Hartree-Fock run on Mg2BaAs2 (I4/mmm, #139), using the BaMg2P2 cell parameters finished: calculated smallest direct gap = 6.785 eV
GGA-PBEsol run on AlY2Si3 (Imm2, #44) finished: longitudinal speed of sound in a polycrystal = 5.879 km/s, transverse speed of sound in a polycrystal = 3.076 km/s, elastic Debye temperature = 381.8 K
GGA-PBEsol run on SrCO3 (R3m), -1.5% biaxial strain in the (11-20) plane finished: volume = 12.4 Å³ per atom [experimental value: unstrained SrCO3 (Pnma): volume 12.84 Å³/atom (diffraction)]
r²SCAN run on PdIrO4 (Cmmm, #65), biaxial ε∥ = +2.25%, (001) plane finished: lattice constant a = 6.502 Å, lattice constant b = 6.519 Å, lattice constant c = 3.133 Å, density = 9.069 g/cm³, mean distance to the nearest neighbour = 1.968 Å, shortest distance from Pd to its first shell of neighbours = 2.026 Å
GGA-PBEsol run on Ni2HfSi3 (P-4m2, #115) finished: bulk modulus = 155 GPa
HSE run on Li2AgPS4 (I-42m, #121) finished: volume = 20.0 Å³ per atom
HSE12 run on Ga2CaS2Se2 (Cccm, #66), using the SrGa2S2Se2 cell parameters finished: calculated smallest direct gap = 3.615 eV
r²SCAN run on Mg2ScWSO5 (P1) finished: density of states within about 0.4 eV of the Fermi level = 0.387 states/eV per atom, highest zone-centre vibration of the computed cell = 719.1 cm⁻¹, energy of mixing from Mg2ScWO6 and Mg2ScWS6 in the R3 structure = 78.76 meV/atom
HSE run on PdPt6Ti (P4/mmm, #123), biaxial ε∥ = -1%, (001) plane finished: calculated band gap = 0.00 eV
r²SCAN run on Cu8PtNi (P4/m, #83), biaxial ε∥ = -0.8%, (001) plane finished: energy relative to the unstrained cell = 0.711 meV/atom, mean in-plane stress, positive in tension = -1.264 GPa
vdW-DF-C09 run on ZnRh2B2 (I4/mmm, #139) finished: volume = 10.8 Å³ per atom
HSE run on Ni2SrSi2 (I4/mmm, #139), -3.6% biaxial (001) strain at constant perpendicular cell length finished: density of states within about 0.2 eV of the Fermi level = 0.455 states/eV per atom, energy relative to the unstrained cell = 28.71 meV/atom, mean in-plane stress, positive in tension = -7.141 GPa
rVV10 run on Al2SeSI2 (P-1, #2) (remark: doubtful: it relaxed to a cell whose proportions differ from the given one's by over 8%) finished: lowest optical phonon at the zone centre (negative if imaginary) = 30.46 cm⁻¹
MS0 run on ZrLuF6 (Fm-3m, #225) finished: density of states within about 0.2 eV of the Fermi level = 1.125 states/eV per atom
MACE-MPA-0 (machine-learned potential) run on CdKRbO2 (I4mm, #107) (remark: without LO-TO splitting) finished: highest zone-center phonon frequency = 610 cm⁻¹
GGA-PBEsol run on Zn3MgS3Te (P3m1, #156) finished: bulk modulus = 62 GPa
r²SCAN+rVV10 run on CoNi2Al3 (P-3m1) finished: resistivity times mean free path, ρλ (along c) = 7.871 10⁻¹⁶ Ω m²
r²SCAN run on Al3RhIrMo3 (P3m1, #156) finished: calculated band gap = 0.00 eV
BEEF-vdW run on CaGe2Al2 (P4/nmm, #129) finished: density of states within about 0.2 eV of the Fermi level = 0.337 states/eV per atom
DFT-LDA run on CoCu2 (P-3m1, #164) finished: formation energy = 0.22 eV per atom
PET-OMat-S (machine-learned potential) run on In2PSb (C2/m) finished: volume = 25.1 Å³ per atom
DFT-LDA run on Al3InN3P (P3m1, #156) finished: volume = 13.6 Å³ per atom
PET-OMat-S+D3(BJ) (machine-learned potential) run on Mg2BaSeS2 (Immm, #71) finished: bulk modulus = 54 GPa
r²SCAN run on lanthanum yttriate (P3m1, #156), biaxial ε∥ = -0.75%, (0001) plane finished: strain normal to the (0001) plane = 0.866 %
r²SCAN+D3(BJ)-ATM run on AuLa2LiO2Se2 (P-4m2, #115), biaxial ε∥ = +1.6%, (001) plane finished: volume = 19.3 Å³ per atom
GGA-PBEsol run on VTiCN (P2/m) finished: formation energy = -1.17 eV per atom
rev-vdW-DF2 run on Hf3S3Se2Te (P3m1, #156), biaxial ε∥ = +1.5%, (0001) plane finished: volume = 24.9 Å³ per atom
r²SCAN run on B3AlPSb3 (R3m, #160) (remark: without LO-TO splitting) finished: highest zone-center phonon frequency = 600 cm⁻¹
MACE-MPA-0 (machine-learned potential) run on orthorhombic ruthenium diboride, biaxial ε∥ = +0.5%, (100) plane finished: lowest optical phonon at the zone centre (negative if imaginary) = 143.5 cm⁻¹
r²SCAN run on CsRbCdBe2O4 (Cm) finished: volume = 14.3 Å³ per atom
MACE-MPA-0 (machine-learned potential) run on ZnAg2Hf (Fm-3m, #225) finished: shear modulus (Hill average) = 23.93 GPa, Young's modulus (Hill average) = 66.80 GPa, elastic constant C11 = 116.9 GPa, elastic constant C12 = 102.0 GPa, elastic constant C44 = 49.52 GPa, Poisson's ratio (Hill average) = 0.396
PET-OMat-S (machine-learned potential) run on YPt2Cu (P4/mmm) finished: formation energy = -0.81 eV per atom